At the r2SCAN+rVV10+SOC level, In substituting for Zn (next to 1 Co, 2 Mg and 9 Zn) in MgCoZn11 (P-1) (1 in 22) shows a density of states N(E) averaged over approximately E_F ± 0.4 eV of 0.342 states/eV per atom.
At the r2SCAN-L level, Pd5HgSe (P4/mmm, #123) shows a density of states N(E) averaged over approximately E_F ± 0.4 eV of 0.390 states/eV per atom.
At the SCAN+rVV10 level, the (010) surface plane of BaAgBiSe3 (P21/m, #11) (4.3-Å-thick slab) shows a computed band gap of 1.83 eV.
At the r²SCAN level, Mg_Zn (site 1 of 2) in Ag6Zn6Sn (C2/m, #12) (on 1 of 12 sublattice sites) (remark: doubtful: a label or description may not fit the structure that was computed) shows a unit-cell parameter a of 10.68 Å.
According to PBE0, Ni_Mg in MgAl2O4 (Cmcm, #63) (on 1 of 6 sublattice sites) has a computed widest band gap in the vicinity of the Fermi level of 5.624 eV, a computed electronic gap between occupied and empty levels of 5.624 eV, a cell spin magnetic moment of 2 μ_B and a max. atomic spin moment m_s of 1.714 μ_B.
At the HSE level, Se substituting for Ag in Ag2O3 (Fdd2) (8.33% Se) shows a computed widest band gap in the vicinity of the Fermi level of 1.053 eV and a computed electronic gap between occupied and empty levels of 0.000 eV.
At the HSE level, CuAgCdSiS2Te2 (C2, #5) shows a computed band gap of 1.07 eV.
At the SevenNet-0 (machine-learned potential) level, a neutral Pd-on-Ge antisite (site 2 of 3) in Y2Pd3RhGe4 (P-4m2) (40-atom cell, from the pure elements) shows an energy of formation of -0.34 eV.
According to HSE, N_C (next to 3 Mo and 1 W) in W2MoSiC4 (P3m1, #156) (on 1 of 16 sublattice sites) has a density of states N(E) averaged over approximately E_F ± 0.4 eV of 0.352 states/eV per atom.
At the WC level, V_Bi^0 in Y3As2Bi (P-3m1, #164) (24-atom simulation cell, with respect to the elemental phases) (remark: doubtful: it includes the strain energy of another functional's geometry) shows an energy of formation of 2.68 eV.
At the OFR2 level, Bi_As in Ra2HgAs2 (P4/mbm, #127) (on 1 of 12 sublattice sites) shows a density of states N(E) averaged over approximately E_F ± 0.4 eV of 0.414 states/eV per atom.
At the DFT-LDA level, BaSrPbS4 (P21/m, #11) shows a conduction-band effective mass of 0.39 m0.
According to r²SCAN, CsRbAg6Te4 (C2/m, #12) has a formation energy from the elements of -0.43 eV per atom.
At the GGA-PBEsol level, a (101) film of CoAu5 (about 11 Å thick ({331} on the underlying cubic axes), with Ag for the outermost Au) shows a WF of 4.55 eV.
According to TPSS, an isolated sheet of Sn4Ge4Se5Te3 (Pm, #6) (number of layers: 2) (remark: doubtful: the cells may differ in a second way, such as a distortion that only some of them made, so their differences needn't come from the stated change) has a hole effective mass m_h* harmonically averaged over directions of 0.245 m0.
According to r²SCAN, TaNb2Fe8Al (P3m1, #156) has a unit-cell parameter a of 4.843 Å and a c-axis length of 7.866 Å.
At the GGA-PBEsol level, a neutral Pt-on-Mg antisite in Mg2Pt6B (P4/mmm) (36-atom cell) shows a density of states N(E) averaged over approximately E_F ± 0.4 eV of 0.592 states/eV per atom.
At the r2SCAN+rVV10 level, the (110) surface of Hf3MnIr2 (P4/mmm) (9.2 Å film) shows a density of states N(E) averaged over approximately E_F ± 0.2 eV of 0.426 states/eV per atom, a near-E_F spin polarization of -16.61 % and a max. atomic spin moment m_s of 3.859 μ_B.
According to GGA-PBEsol, PuBi (Fm-3m) (remark: not the ground state) has a density of states N(E) averaged over approximately E_F ± 0.2 eV of 4.611 states/eV per atom, a mean carrier speed at the Fermi energy of 0.686 10⁵ m/s, a near-E_F spin polarization of 95.28 % and a max. atomic spin moment m_s of 4.942 μ_B. When it is measured, the ordered moment is 0.5 μB (for Pu).
At the HSE12s level, the (010) surface plane of TiSi (Cmcm, #63) (9.3-Å-thick slab) (remark: doubtful: it includes the strain energy of another functional's geometry) shows a specific surface energy of 2.05 J m⁻².
At the PET-OMat-S (machine-learned potential) level, Ge_Te^0 in Ba4GeTeI2 (P2/m, #10) (32-atom simulation cell, with respect to the elemental phases) shows an energy of formation of 3.14 eV.
According to GAM, an isolated sheet of Sn2PtS6 (C2/m, #12) (1L nanosheet) has a hole effective mass m_h* harmonically averaged over directions of 0.580 m0.
According to r²SCAN, V_Cu^0 (site 4 of 4) in ScCu8Sn3 (P3m1, #156) (simulation box of 36 atoms) has a density of states N(E) averaged over approximately E_F ± 0.4 eV of 0.351 states/eV per atom.
At the r²SCAN level, InSc3O6 (Cm, #8) shows a hole effective mass m_h* harmonically averaged over directions of 2.706 m0.